DFT results

orthorhombic Rb2CuVS4 (rubidium copper vanadium sulfide) [Fddd, No. 70]; DFT (LDA); formation energy -1.08 eV/atom
tetragonal ZnIn2Te4 (zinc indium telluride) [I-4, No. 82]; HSE06+D3; formation energy -0.43 eV/atom
FeB-type PtY; r2SCAN+rVV10, corrected for spin-orbit coupling; formation energy -1.29 eV/atom; vs measured: formation enthalpy = -208 kJ/mol (powder, direct synthesis calorimetry at 1473 K)
CsCuS6 [P-1]; DFT (r2SCAN); formation energy -0.41 eV/atom
orthorhombic La-Au compound LaAu [Pnma, No. 62]; DFT (r2SCAN); formation energy -0.90 eV/atom
orthorhombic Ba2In2Se5 (barium indium selenide) [Pbca, No. 61]; DFT-PBE; formation energy -1.27 eV/atom
zinc-blende BeTe; optB88-vdW; formation energy -0.42 eV/atom
tetragonal Ru2Ge3 (ruthenium germanide) [P-4c2, No. 116]; rVV10; formation energy -0.25 eV/atom